Simulation summary

SrHfO3 in Cmcm by DFT (LDA) → average volume per atom 19.9 Å^3/atom
orthorhombic CsIO3 in Pmn21, #31 by DFT-PBEsol → average volume per atom 19.5 Å^3/atom [measured: CsIO3 (R3m): volume = 20.37 Å³/atom (296 K, diffraction)]
TiMo2S3Se3 in Cm by HSE06+D3 → average volume per atom 19.3 Å^3/atom
monoclinic ordered MgGeSb0.5As1.5 in C2, #5 by DFT-HSE06 → average volume per atom 26.1 Å^3/atom
YZr4N4 in I4/m by PET-OMAD-S (machine-learned potential) → average volume per atom 13.6 Å^3/atom
Al4CO4 in Cmc21 by DFT-HSE06 → average volume per atom 12.4 Å^3/atom [measured: volume = 12.46 Å³/atom (diffraction)]
FeNi2W in P4/mmm by DFT-PBEsol → average volume per atom 11.4 Å^3/atom
tetragonal LiIn2BiSe2 in I-4m2, #119 by DFT-PBEsol → average volume per atom 29.4 Å^3/atom
monoclinic ordered Hg0.4Mg0.6Se0.6Te0.4 in Cm, #8 by DFT-PBEsol → average volume per atom 29.7 Å^3/atom
rhombohedral Cu3AuInSb in R3m, #160 by DFT-r2SCAN → average volume per atom 16.8 Å^3/atom
tetragonal La2FeAlC in P4/mmm, #123 by DFT-HSE06 (remark: doubtful) → average volume per atom 22.8 Å^3/atom
triclinic C14N2H6SeS in P1, #1 by rVV10 → average volume per atom 11.3 Å^3/atom